DFT results

[r²SCAN] V9O22 in P2_1/m: shear modulus G = 41 GPa, Young's modulus of elasticity = 104 GPa
[r²SCAN] Ti3W2MoB4 in Amm2: V/N = 11.4 Å³ per atom
[r²SCAN, Reuss's bound at 300 K] K2Al2O(OH)6 in Aea2: r2SCAN Reuss-averaged bulk modulus at room temperature = 28.3 GPa
[r²SCAN+rVV10] chalcopyrite lithium indium sulfide: magnetic moment per atom = 0.00 μ_B/atom
[r²SCAN] eta-manganese(II) nitride(112) in I4/mmm: work function φ = 3.85 eV
[r²SCAN+rVV10] phosphorus(V) fluoride(11-23) in P6_3/mmc: surface energy per unit area = 0.13 J/m^2
[PBEsol] Er3Fe2Si3 in Cmcm: E_form = -0.75 eV/atom
[r²SCAN] scheelite-type sodium perrhenate(101): valence band maximum below the vacuum level = 7.44 eV
[a photovoltaic cell's simulation (drift-diffusion, with HSE06's gap and AMSET on r²SCAN's bands)] bismuthinite (bismuth(III) sulfide), light: 520, lifetime: 1, gap: HSE06, bands: semilocal: power conversion efficiency under 520 nm laser illumination = 36.7 %, Voc (520 nm laser) = 1.06 V, short-circuit responsivity under a 520 nm laser = 415 mA/W, FF (laser, λ = 520 nm) = 83 %
[diffusion Monte Carlo on cohesion (with LDA's fixed nodes)] coesite (silicon dioxide) in C2/c: E_coh (DMC) = 6.50 eV/atom; vs experimental value: cohesive energy 6.3685 eV per atom (coesite, 0 K)
[r²SCAN+rVV10] H5IO6 in P21/c: shear modulus G = 18 GPa, Young's modulus of elasticity = 44 GPa
[r²SCAN+U] Na5Ni9O16 in P2/m: magnetic moment per atom = 0.17 μ_B/atom
[PBEsol+DMFT at 600 K, paramagnetic] Y2V2O7 in Fd-3m: largest DMFT instantaneous on-site magnetic moment (z component) = 1.52 μB, largest long-time local moment (z component, paramagnetic DMFT) = 0.99 μB, paramagnetic DFT+DMFT gap = 0.5 eV
[r²SCAN] AuGa in Pnma: E_form = -0.22 eV/atom
[AFQMC on cohesion (against r²SCAN)] ScAl(BO3)2 in R-3: AFQMC correction to the cohesive energy = -0.04 eV/atom
[r²SCAN] LaPt2Ge2 in P4/nmm, no spin: E_form = -1.03 eV/atom
[r²SCAN+U] LiCrVO4 in Imma: calculated E_g^dir = 1.19 eV
[r²SCAN+rVV10] Fe5Ge2 in C2/m: E_form = -0.03 eV/atom
[HSE06] Mn5O8 in C2/m: site magnetic moment (max.) = 4.13 μB, spontaneous magnetization = 0.00 T, magnetic energy difference ΔE = E_other − E_FM (lowest-energy other order) = -17 meV per magnetic atom; vs experimental value: ordered moment 2.4 μB (for Mn, 9 K, neutron powder diffraction)
[r²SCAN] Zr5Ir3 in P6_3/mcm: E_form = -0.82 eV/atom
[r²SCAN] CrB-type NbB in Cmcm: bulk modulus B = 273 GPa
[diffusion Monte Carlo on cohesion (with LDA's fixed nodes)] KSc2F7 in Cmmm: E_coh (DMC) = 5.554 eV/atom
[r²SCAN] HoFeAl5 in P4/mmm: E_form = -0.37 eV/atom
[PBEsol+DMFT at 600 K with U = 6.2 eV and a fixed double counting, paramagnetic] Fe7Si2 in P-3m1, u: 6.2, double counting: fixed, bands: pbesol, kelvin: 600: E_g (DMFT, paramagnetic) = 0.0 eV, largest long-time local moment (z component, paramagnetic DMFT) = 2.30 μB, largest DMFT instantaneous on-site magnetic moment (z component) = 2.61 μB
[r²SCAN] CaIn2SnN4 in I-42m: bulk modulus B = 124 GPa
[r²SCAN] Co21Sn2B6 in Fm-3m: crystallographic density D_x = 8.80 g/cm^3, energy relative to the most stable decomposition products = 39 meV per atom, atomization energy per atom = 5.01 eV/atom, electronic DOS g(E_F) = 0.93 per eV per atom
[r²SCAN] FeCoAl2(100) in P4/mmm: surface energy per unit area = 2.14 J/m^2
[the relaxation of a second structure type (r²SCAN)] FeTiTe in F-43m: DFT bandgap change ΔE_g on going to the ZrBeSi-type phase = -1.28 eV, ΔV/V for the transformation to the ZrBeSi structure type = -1.2 %
[r²SCAN] cerium(IV) silicate in I4_1/amd: bulk modulus (K) = 168 GPa, shear modulus G = 62 GPa, Young's modulus of elasticity = 165 GPa; vs experimental value: bulk modulus 171 GPa (zircon, powder, 300 K, high-pressure synchrotron XRD)
[r²SCAN] La3Co2Ga3 in Cmcm, non-spin-polarized: V/N = 21.2 Å³ per atom
[r²SCAN] LuFe4Al8 in I4/mmm: E_form = -0.38 eV/atom
[the Wannier-Mott model (on r²SCAN's masses and permittivity)] MgBeSe2 in I-42d (remark: by the Wannier-Mott model): calculated exciton binding energy E_b accounted for in the optical band gap = 0.12 eV